r²SCAN run on Lu2OF4 (Pmc21) finished: cell volume per atom = 12.3 Å³/atom
r2SCAN+rVV10 run on SnSrO2 (No. 59) finished: cell volume per atom = 20.5 Å³/atom
r²SCAN run on Zn4Ni7Te2 (No. 99) (remark: the magnetic order is undecided) finished: maximum local magnetic moment = 0.19 μ_B, μ_0M_s = 0.00 T, abs(P(EF)) = 0.00 %, lowest energy among non-FM spin configurations, referenced to FM = 0.0 meV per magnetic atom
r²SCAN run on Ti2KSi4O12 (No. 12) finished: G = 30 GPa, tensile modulus = 78 GPa
LDA run on OsLa4 (No. 141) finished: magnetization M = 0.00 μB per atom
DD-r2SCANH run on ZnDyCsSe3 (No. 63) (remark: 4f levels left out) finished: lowest direct band-to-band transition energy minus band gap in DD-r2SCANH = 0.09 eV
r2SCAN+D4 run on Pr7O8Te2 (No. 107) (remark: 4f moments left out; the magnetic order is undecided) finished: magnetization M = 0.04 μB per atom
HSE06 run on MoSnTiO7 (No. 11) finished: computed Eg^dir = 3.55 eV, computed band gap including spin-orbit coupling = 3.21 eV
a Pourbaix diagram (r2SCAN, with tabulated energies of ions and oxides) run on diniobium pentoxide (No. 62), pH: 7 finished: aqueous decomposition free energy ΔG_pbx at 0 V and pH 7 = 0.03 eV/atom, fraction of non-O, non-H atoms dissolved or released as gas at pH 7 and 0 V = 0.00 %, volume ratio of oxygen-containing solid products to the parent phase at pH 7 and 0 V = 1.0
r2SCAN+rVV10 run on LiGaO2 (Pnma), (410) surface finished: surface energy = 1.52 J/m²
rev-vdW-DF2 run on SbBF8 (No. 63) finished: D_calc = 3.33 g/cm^3, energy above the convex hull of competing phases = 33 meV/atom
r2SCAN+U run on CdMg14CuO16 (No. 47) finished: magnetization M = 0.00 μB per atom
r²SCAN run on Be2GaSi2N5 (P21), (100) surface finished: surface energy = 2.10 J/m²
r²SCAN run on IrTaGe (No. 62), (210)-oriented surface finished: work function = 4.61 eV
r2SCAN+rVV10 run on In4Sb3Se (No. 121) finished: magnetization M = 0.00 μB per atom
HSE06 run on Be4Se3S (No. 31) finished: computed Eg^dir = 4.37 eV, D_calc = 3.88 g/cm^3, energy above the convex hull of competing phases = 14 meV/atom
r²SCAN run on V2Re (P42/mnm) (remark: the magnetic order is undecided) finished: magnetization M = 0.03 μB per atom
r2SCAN+rVV10 run on In3Bi3Se8 (No. 166) (remark: with most of the surface rearranged) finished: elongation of the Wulff shape = 1, flatness of the equilibrium crystal shape = 1.26, Wulff area fraction of the main facet family = 43 %, average surface energy of the equilibrium crystal shape = 0.29 J/m², E_f of a 5 nm nanoparticle = -0.389 eV/atom, equilibrium morphology sphericity = 0.92
the study of a defect (r2SCAN+rVV10, against HSE06's band edges, with one trapped carrier's self-interaction removed) run on Cd3Se2S (No. 9), As_Se defect finished: defect formation energy at mid-gap under the most favorable growth conditions = 1.02 eV
r²SCAN run on Sr4SiTeSe (I212121) finished: D_calc = 4.25 g/cm^3, energy above the convex hull of competing phases = 73 meV/atom, cohesive energy = 3.76 eV/atom
the study of a defect in HSE06 (with r2SCAN+rVV10's lattice and size correction) run on RbScAl4CTeSe5 (Cm), B on C's site finished: donor ionisation energy EC − ED calculated with HSE06 = 1.87 eV, defect acceptor charge transition level (CTL) relative to EV from the HSE06 hybrid functional = 0.45 eV, ionisation energy of the defect's deepest level with respect to the nearer band edge (HSE06) = 0.45 eV
HSE06 run on AlGaSe3 (No. 62) finished: computed Eg^dir = 2.82 eV
HSE06 run on TiAl8Li8O18 (No. 12) finished: computed bandgap energy = 5.11 eV
vdW-DF-cx run on TaSeO3F3 (No. 143) finished: cell volume per atom = 14.7 Å³/atom